Computed values

At the PBE+D3(BJ) level, wurtzite InSb (P63mc) (sheared by +1.5% between the [0001] and [11-20] axes) (remark: without LO-TO splitting) shows a highest zone-center phonon frequency of 177 cm-1. In experiments on unstrained InSb (F-43m), the highest zone-centre phonon is 179.5 cm⁻¹ (300 K, THz-TDS and far-FTIR reflectivity).
At the PET-OMat-S (machine-learned potential) level, Na6Cr2O8BrCl (P4mm) (remark: without LO-TO splitting) shows a highest zone-center phonon frequency of 891 cm-1.
According to PET-OMat-S (machine-learned potential), GeSi3 (P3m1) (-1% (10-10) biaxial strain) (remark: without LO-TO splitting) has a highest zone-center phonon frequency of 491 cm-1. Experimentally, Si0.75Ge0.25 (diamond-type random alloy, Fd-3m) has a highest zone-centre phonon of 502 cm⁻¹ (film, 300 K, Raman scattering).
At the GGA-PBE level, wurtzite GaN (P63mc) (+2.4% biaxial strain in the (10-10) plane) (remark: without LO-TO splitting) shows a highest zone-center phonon frequency of 617 cm-1. In the lab, unstrained GaN (P63mc) shows a highest zone-centre phonon of 692 cm⁻¹ (300 K, inelastic x-ray scattering).
At the LDA level, WSiC2 (P63mc) (remark: without LO-TO splitting) shows a highest zone-center phonon frequency of 791 cm-1.
According to LDA, Li3OBr (Pm-3m) (on the lattice of Li3OCl) (remark: without LO-TO splitting) has a highest zone-center phonon frequency of 597 cm-1.
At the MACE-MPA-0 (machine-learned potential) level, TaNbC2 (C2/m) (remark: without LO-TO splitting) shows a highest zone-center phonon frequency of 678 cm-1.
According to GGA-PBEsol, Y2ScAlO6 (P-6m2) (at 3 gigapascals) (remark: without LO-TO splitting) has a highest zone-center phonon frequency of 842 cm-1.
At the PET-OMAD-S (machine-learned potential) level, NbTiWSi6 (P2) (remark: without LO-TO splitting) shows a highest zone-center phonon frequency of 401 cm-1.
According to EAM (force field), Cu3Au-type PdCu3 (remark: without LO-TO splitting) has a highest zone-center phonon frequency of 252 cm-1.
According to MACE-MPA-0 (machine-learned potential), Ga2InAlSb4 (P3m1) (remark: without LO-TO splitting) has a highest zone-center phonon frequency of 281 cm-1.
At the SevenNet-l3i5 (machine-learned potential) level, TiNbCSi (R3m) (remark: without LO-TO splitting) shows a highest zone-center phonon frequency of 538 cm-1.
At the r²SCAN+D3(BJ) level, rutile (TiO2) (biaxially strained by +1% in the (001) plane, cell otherwise fixed) (remark: without LO-TO splitting) shows a highest zone-center phonon frequency of 796 cm-1. As measured, unstrained TiO2 (rutile, P42/mnm) has a highest zone-centre phonon of 826 cm⁻¹ (single crystal, B2g mode).
At the r²SCAN level, B1 BaO (remark: without LO-TO splitting) shows a highest zone-center phonon frequency of 119 cm-1. In the lab, it shows a highest zone-centre phonon of 146 cm⁻¹ (infrared TO mode).
According to PBE+D3(BJ), In2SbI (P63mc) (+1% (0001) biaxial strain) (remark: without LO-TO splitting) has a highest zone-center phonon frequency of 177 cm-1.
According to Stillinger-Weber (force field), Hg2SSe (P-4m2) (+0.5% (001) biaxial strain) (remark: without LO-TO splitting) has a highest zone-center phonon frequency of 337 cm-1.
At the GGA-PBE level, MgGeO3 (C2/m) (remark: without LO-TO splitting) shows a highest zone-center phonon frequency of 808 cm-1. When MgGeO3 (R-3) is measured, the highest zone-centre phonon is 719 cm⁻¹ (powder, 293 K, Raman spectroscopy).
At the GGA-PBEsol level, LaScInN3 (Imm2) (remark: without LO-TO splitting) shows a highest zone-center phonon frequency of 491 cm-1.
According to GGA-PBEsol, InGa3Al2P6 (P-4m2) (-3% (110) biaxial strain) (remark: without LO-TO splitting) has a highest zone-center phonon frequency of 464 cm-1.
At the GGA-PBE level, TaSi2 (I4/mmm) (cell parameters taken from WSi2) (remark: doubtful: differences from other cells or methods may come from unequal k-meshes, smearings or other settings; without LO-TO splitting) shows a highest zone-center phonon frequency of 403 cm-1.
According to PET-OMat-S (machine-learned potential), Au3TaSe2Te2 (Cmm2) (remark: without LO-TO splitting) has a highest zone-center phonon frequency of 236 cm-1.
At the r²SCAN level, ThBi (Pm-3m) (cell parameters taken from ThSb) (remark: without LO-TO splitting) shows a highest zone-center phonon frequency of 110 cm-1.
At the SevenNet-l3i5 (machine-learned potential) level, ScLuAl2O6 (I-42m) (remark: without LO-TO splitting) shows a highest zone-center phonon frequency of 810 cm-1.
At the MACE-MPA-0 (machine-learned potential) level, Ba3TaHf2O9 (P4/mmm) (remark: without LO-TO splitting) shows a highest zone-center phonon frequency of 660 cm-1.
According to SevenNet-l3i5 (machine-learned potential), LaYScAlO6 (I-4) (remark: without LO-TO splitting) has a highest zone-center phonon frequency of 731 cm-1.
At the GFN1-xTB (tight binding) level, InGa5P6 (Cm) (remark: without LO-TO splitting) shows a highest zone-center phonon frequency of 358 cm-1.
According to PET-MAD-S 1.6 (machine-learned potential), Sr2NF (R-3m) (remark: without LO-TO splitting) has a highest zone-center phonon frequency of 428 cm-1.
At the GGA-PBEsol level, spinel CdGa2O4 (remark: without LO-TO splitting) shows a highest zone-center phonon frequency of 693 cm-1.
According to r²SCAN, Sc2CH2 (I-4m2) (remark: without LO-TO splitting) has a highest zone-center phonon frequency of 1662 cm-1.
At the GFN1-xTB (tight binding) level, In2PAs (P-4m2) (under uniaxial strain of +2% in the [001] direction) (remark: without LO-TO splitting) shows a highest zone-center phonon frequency of 324 cm-1.
At the PET-MAD-S 1.6 (machine-learned potential) level, trigonal Mg3Bi2 (remark: without LO-TO splitting) shows a highest zone-center phonon frequency of 230 cm-1.
At the r²SCAN level, AlPO4 (I-4) (-1% (001) biaxial strain) (remark: without LO-TO splitting) shows a highest zone-center phonon frequency of 1112 cm-1.